| Compound | Space group | Theory | Remark | Calculated energy band gap [eV] | observed |
|---|---|---|---|---|---|
| Gd2O2(CN2) (gadolinium dioxymonocyanamide) | P-3m1 | HSE06 | - | 5.11 | - |
| BaNiPuS3 | Cmcm | HSE06 | - | 0.00 | - |
| As2SbY3 | P-3m1 | r2SCAN+rVV10 | - | 0.00 | - |
| Ge2LiPtY | I-4m2 | r2SCAN | - | 0.00 | - |
| Ca2HoUO6 | R3 | HSE06 | 4f levels left out | 4.06 | - |
| BaCu2Te2Se6 | P-1 | HSE06 | - | 0.42 | - |
| Cl6Cu3K | C2/m | HSE06 | - | 0.38 | - |
| CoMn2S8Ti2 | C2/m | HSE06 | - | 0.00 | - |
| CsAgPSe3 | P21/c | HSE06 | - | 2.41 | band gap 2.55 eV (powder, 295 K, diffuse reflectance) |
| MgCO3 | Pnma | HSE06 | - | 6.74 | - |
| CdCuO4Pd | Imma | r2SCAN+U | - | 0.87 | - |
| CSSe2Y4 | P2/m | HSE06 | - | 0.00 | - |
| LiPaS4Zr | Imma | HSE06 | - | 0.00 | - |
| C12H10AgN3O5 | C2 | HSE06 | - | 3.27 | - |
| Cr4K8Li3O16 | P1 | r2SCAN+U | - | 0.00 | - |
| As2SSe2 | R3m | HSE06 | - | 1.06 | As2SSe2 (amorphous): optical gap 1.62 eV (298 K, glass; edge at 15% transmission, 0.178 cm thick (absorption about 8 cm-1), optical transmission) |
| ClF4Pu2 | R-3m | HSE06 | - | 0.11 | - |
| Ca3MnO4 | Cmmm | HSE06 | - | 4.43 | - |
| BaCrAsO6 | P312 | HSE06 | - | 2.62 | - |
| Cu2SiY2 | C2/c | r2SCAN | - | 0.00 | - |
| GeNa2PuTe4 | P2/m | HSE06 | HSE06 closes the semilocal gap, though in our runs on magnetic salts it nearly always widened so narrow a gap, so its electrons may have settled in another state | 0.00 | - |
| Ba2H3NO6 | P-62m | HSE06 | - | 4.57 | - |
| SrSnO3 (strontium stannate) | R-3c | HSE06 | - | 3.48 | SrSnO3 (Pnma): band gap 3.93 eV |
| K(O2)4 | P1 | HSE06 | - | 0.79 | - |
| Ra3Sc4O9 | R-3m | HSE06 | - | 5.12 | - |
| IrRu3 | P6_3/mmc | r2SCAN | - | 0.00 | - |
| Au5LaZn | I-4m2 | HSE06 | - | 0.00 | - |
| CPdTi3 | I4/mcm | r2SCAN | - | 0.00 | - |
| Nb3S6Si | P6_322 | HSE06 | - | 0.00 | - |
| V6Mo5Mn | Immm | r2SCAN | - | 0.00 | - |
| Gd3Ga5O12 (gadolinium gallium garnet) | Ia-3d | HSE06 | - | 5.17 | band gap 5.66 eV (single crystal, spectroscopic ellipsometry and transmittance) |
| cubic double perovskite Ba2CaO6Re | - | HSE06 | - | 1.06 | - |